scandium gallium aluminum nitride (ScGaAlN3) (P3m1, No. 156), +5.4% [0001]/[11-20] shear strain; GW (G0W0 from PBE); calculated E_g (direct) 3.127 eV
CsCl-type CsBr (Pm-3m, No. 221); GW (G0W0 from HSE06); calculated E_g (direct) 7.182 eV [experiment: band gap = 7.3 eV]
PbCdSe2 (P63mc), -3% uniaxial strain along [11-20]; rev-vdW-DF2; calculated E_g (direct) 1.010 eV
Cd4Mg2Se2S3Te (Cm, No. 8); HSE06; calculated E_g (direct) 1.823 eV
C7H8N4S (P2_1, No. 4); HSE06+D3; calculated E_g (direct) 3.865 eV
barium hafnium zirconium fluoride (Ba2HfZrF12) (C222, No. 21), under biaxial strain of +1.5% in the (100) plane, other dimensions fixed; HSE06; calculated E_g (direct) 8.751 eV; average in-plane stress (σ_xx + σ_yy)/2 (tensile > 0) 2.708 GPa
SrPdP2O6 (R3); HSE06; calculated E_g (direct) 2.685 eV
In3GaSe3S (Cm), -2% biaxial strain in the (100) plane; r²SCAN; calculated E_g (direct) 1.501 eV